Simulation summary

GGA-PBEsol gives MoNi₄ (space group I4/m, no. 87) ((110) biaxial strain, ε = -2%) a volume of 11 Å³ per atom. Experiment gives unstrained MoNi4 (I4/m) a volume of 11.66 Å³/atom (diffraction).
r²SCAN predicts that InAl₂Ga₂Sb₅ (space group P1, no. 1) has a hole mass (harmonic mean over directions) of 0.127 m_e and an energy relative to the Imm2 order of -0.695 meV/atom.